- HfVSi2O7 [C2]: HSE formation energy per atom -3.0 eV atom⁻¹
- tetragonal Nb₅WSn₂ [P4̄m2]: HSE calculated E_gap 0.0 eV
- LaLu2In [P4/mmm]: r²SCAN (remark: without LO-TO splitting) highest-frequency Γ mode without LO–TO splitting 124 1/cm
- tetragonal Co₂NiRu₅ [I4/mmm]: PET-OMat-S (machine-learned potential) formation energy per atom 0.2 eV atom⁻¹
- tetragonal RbAuS₂ [P4/mbm]: SevenNet-l3i5 (machine-learned potential) elastic stiffness c44 5.60 GPa, Poisson's ratio (Voigt–Reuss–Hill average) 0.329, longitudinal sound speed in the polycrystalline material 2.505 km s⁻¹, polycrystalline shear wave velocity 1.265 km s⁻¹, Debye temperature derived from elastic moduli 140.1 K
- RbBrF6 [R-3m]: r²SCAN+D3(BJ)-ATM (remark: without LO-TO splitting) highest-frequency Γ mode without LO–TO splitting 565 1/cm; vs measured: RbBrF6 (R-3): highest zone-centre phonon = 564 cm⁻¹ (powder, Raman spectroscopy at room temperature)
- tetragonal SrCuSn₃ [I4mm]: MACE-MPA-0 (machine-learned potential) elastic stiffness c44 11.28 GPa, Poisson's ratio (Voigt–Reuss–Hill average) 0.394, longitudinal sound speed in the polycrystalline material 3.164 km s⁻¹, polycrystalline shear wave velocity 1.323 km s⁻¹, Debye temperature derived from elastic moduli 149.2 K
- NaLaIn2Cl6 [R3]: GGA-PBEsol (remark: without LO-TO splitting) highest-frequency Γ mode without LO–TO splitting 251 1/cm
- orthorhombic Al₂ZrO₅ [Cmcm]: r²SCAN crystal density 4.193 g/cm³, avg. NN distance rNN 1.883 Å, lattice parameter a 3.633 Å, b-axis length 9.535 Å, lattice constant c 10.30 Å, mean interatomic distance between zirconium and its 6 nearest neighbouring atoms 2.098 Å
- cubic Zn₃CuO₄ [Pm3̄m]: r²SCAN+D3(BJ) (remark: doubtful: the cell and its end members may not have kept one structure) ΔH_mix relative to ZnO (Fm3̄m) and CuO (Fm3̄m) 0.401 meV/atom
- tetragonal La₂MgZnN [P4/mmm], under an applied pressure of 4.5 GPa: GGA-PBEsol change in cell volume -5.451 %
- orthorhombic Nb₃V [Cmcm]: MACE-MPA-0 (machine-learned potential) lowest Γ-point phonon frequency excluding acoustic modes (imaginary reported as negative) 103.2 1/cm
- ZrInGa2 [I-4m2]: HISS (remark: without LO-TO splitting) highest-frequency Γ mode without LO–TO splitting 231 1/cm
- Cs2PdSe2 [Immm]: GGA-PBEsol lowest Γ-point phonon frequency excluding acoustic modes (imaginary reported as negative) 43.03 1/cm
- rhombohedral ScNbC₂ [R3̄m], using the TiNbC₂ cell parameters: AM05 average DOS within approximately ±0.2 eV of the Fermi level 0.152 states/eV per atom, average Fermi velocity 5.323 10⁵ m/s
- tetragonal In₄GaNAs₄ [I4̄]: HSE cell volume per atom 24 A^3/atom